crystal & space group & system & measured & theory & result \\
\hline
ZrGe$_{16}$Si$_{15}$S$_{48}$ & No. 1 & - & - & r2SCAN+D4 & modulus of rigidity (G) 12 GPa; elastic modulus (E) 29 GPa \\
TlGaF$_6$ & No. 148 & (01$\bar{1}$2) surface plane & - & band alignment in G0W0 (on r2SCAN's bands) & G0W0 ionization potential 12.84 eV; E$_{vac}$ − E$_{CBM}$ (G_0W_0) 6.32 eV \\
Pr$_2$CoAl$_4$Si$_2$ & No. 139 & - & - & r2SCAN meta-GGA & modulus of rigidity (G) 70 GPa; elastic modulus (E) 168 GPa \\
FePd$_4$ & No. 87 & - & - & r2SCAN meta-GGA & maximum local magnetic moment 3.56 μB; magnetisation μ$_{0M}$ 0.74 T; spin polarization ratio at the Fermi energy (absolute value) 75 %; energy gain of the FM state over the most stable alternative spin configuration 15 meV per magnetic atom \\
AgAsSe & No. 62 & - & - & r2SCAN+rVV10 & mean atomic volume 25 Å3/atom \\
Zn3TeSe2 & Cc & - & - & HSE06 hybrid DFT & computed minimum direct band gap 2.28 eV; computed E$_g$ (with SOC) 2.09 eV \\
stibioclaudetite (SbAsO$_3$) & - & - & volume 16.33 Å³/atom (diffraction) & HSE06+D3 & mean atomic volume 16 Å3/atom \\
Zr$_2$GeTe & No. 194 & - & - & r2SCAN meta-GGA & mean atomic volume 24 Å3/atom \\